Computed values

## monoclinic Ca1 Ga2 O6 Si1 (Cc, No. 9)
GGA-PBEsol results
calculated direct band gap: 3.404 eV

## monoclinic Br1 Se2 (C2/m, No. 12), with the lattice vectors of Se2Cl
r2SCAN+D3(BJ) results
incompressibility: 38 GPa

## Ir5Ni3 (I-4m2), -1.6% biaxial strain in the (001) plane
r2SCAN+rVV10 results
DOS near E_F (about ±0.2 eV): 1.455 states/eV per atom

## rock-salt ZnO (Fm-3m, No. 225)
HSEsol results
remark: doubtful
hole conductivity effective mass (directional harmonic mean): 0.744 m_e
expt.: ZnO (wurtzite, P63mc): hole mass 0.59 m_e

## orthorhombic Ga3 In2 Mg3 (Immm, No. 71)
r²SCAN results
DOS near E_F (about ±0.2 eV): 0.370 states/eV per atom

## monoclinic Ag2 Mn1 Sb2 Se6 (C2/m, No. 12)
EV93 results
DOS near E_F (about ±0.4 eV): 0.398 states/eV per atom
spin polarization near E_F: 39.38 %
largest on-site spin moment: 4.003 Bohr magnetons

## LiBSe2 (I-42d), -1.5% uniaxial strain along [001], other dimensions held
GGA-PBEsol results
electron effective mass: 0.39 m_e

## tetragonal As4 Cs1 K1 Mg4 Na2 (I4mm, No. 107)
PBE0 results
calculated energy gap: 2.1 eV

## tetragonal Ag5 Au2 (I4/mmm, No. 139), +2% biaxial strain in (100), no Poisson relaxation
HISS results
calculated energy gap: 0.0 eV

## tetragonal Co5 P2 Y2 (P4/mmm, No. 123)
WC results
remark: doubtful
DOS near E_F (about ±0.2 eV): 0.706 states/eV per atom

## monoclinic Hg1 Mg2 O3 (P2/m, No. 10)
HSE06 results
calculated direct band gap: 1.096 eV

## tetragonal ordered Sn0.75Ge0.25 (I-42d, No. 122), with the lattice vectors of Sn3Pb
HSE12+SOC results
calculated energy gap: 0.0 eV

## TiMnTe4 (C2/m), +1.6% biaxial strain in the (100) plane
r2SCAN+rVV10 results
net spin moment: 0.6 μB per atom

## In4Ga3P3As4 (R3m), at 6 GPa
vdW-DF-cx results
calculated energy gap: 0.4 eV

## tetragonal Al1 Ba4 Sn8 Tl1 Zn6 (I-42m, No. 121)
GGA-PBEsol results
formation energy: -0.4 eV/atom

## rhombohedral O6 Si1 Sn1 Zn2 (R3, No. 146)
r²SCAN results
formation energy: -2.0 eV/atom

## orthorhombic B3 In1 N4 (Amm2, No. 38), under biaxial strain of +1.5% in the (010) plane
r²SCAN results
hole conductivity effective mass (directional harmonic mean): 0.629 m_e
energy difference ΔE with respect to the unstrained lattice: 6.783 meV/atom
average of the two in-plane principal stresses (tension taken as positive): 7.548 GPa

## trigonal C3 Mo1 Si1 V1 (P3m1, No. 156)
PET-MAD-S 1.6 (machine-learned potential) results
formation energy: 0.1 eV/atom

## rhombohedral Mn1 Na2 O6 Te1 (R3, No. 146), FM state
LAK results
largest on-site spin moment: 2.853 Bohr magnetons

## LiAs3O8 (C2/m)
MGGAC results
remark: doubtful
hole conductivity effective mass (directional harmonic mean): 2.495 m_e

## orthorhombic Fe2 Hf1 O1 (Cmmm, No. 65), parallel spins
GGA-PBEsol results
largest on-site spin moment: 2.609 Bohr magnetons
DOS near E_F (about ±0.4 eV): 0.706 states/eV per atom
spin polarization near E_F: -32.03 %

## WAs (Cmcm), +1.5% biaxial strain in the (001) plane
r²SCAN results
atomic volume: 16 Å³/atom

## rhombohedral Ca3 O6 S1 (R-3, No. 148)
r²SCAN results
density: 3.658 g/cm3
nearest-neighbor distance averaged over all atoms: 1.876 Å
a-axis length: 5.497 Å
lattice constant c: 12.92 Å
mean distance between the sulfur site and the 6 closest atoms: 1.678 Å

## rhombohedral C1 Y5 (R-3m, No. 166), uniaxial [1-100] strain of +1.2%
MACE-MPA-0 (machine-learned potential) results
energy difference ΔE with respect to the unstrained lattice: 1.035 meV/atom
uniaxial stress (tension positive): 0.994 GPa

## rhombohedral Ca1 P1 S3 (R-3, No. 148), uniaxial [1-100] strain of +4.5%
HSE06+D3 results
atomic volume: 25 Å³/atom

## beta-Li3PO4 (Pmn21, No. 31), -3% axial strain along [100] at fixed cross-section
evGW@r2SCAN results
calculated direct band gap: 10.46 eV
expt.: unstrained Li3PO4 (Pnma): optical gap 8.16 eV (single crystal, 293 K, optical absorption edge at K = 100 cm-1)

## tetragonal Ag1 Au1 Mg1 (I4mm, No. 107)
MACE-MPA-0 (machine-learned potential) results
Voigt–Reuss–Hill shear modulus: 21.38 GPa
Hill-averaged Young's modulus: 58.77 GPa
elastic constant C11: 80.48 GPa
elastic constant C12: 75.26 GPa
elastic constant C13: 69.13 GPa
elastic constant C33: 126.0 GPa

## monoclinic Ca4 Ge1 S3 Te2 (C2, No. 5), uniaxial [100] strain of -2.4%
GGA-PBEsol results
atomic volume: 25 Å³/atom

## orthorhombic Ge4 Hf1 Ru4 Zr2 (Immm, No. 71)
LDA results
remark: doubtful: it includes the strain energy of another functional's geometry
formation energy: -0.6 eV/atom

## monoclinic C3 Hf1 Ti1 W2 (Cm, No. 8), with the lattice vectors of TiNbW2C3
r²SCAN results
DOS near E_F (about ±0.2 eV): 0.326 states/eV per atom

## rhombohedral Bi2 Li1 O6 Ru1 (R3, No. 146)
HSE06 results
remark: not the ground state
largest on-site spin moment: 2.058 Bohr magnetons

## triclinic C6H4F4Br2N2 (P-1, No. 2)
HSE06+D3 results
calculated direct band gap: 4.838 eV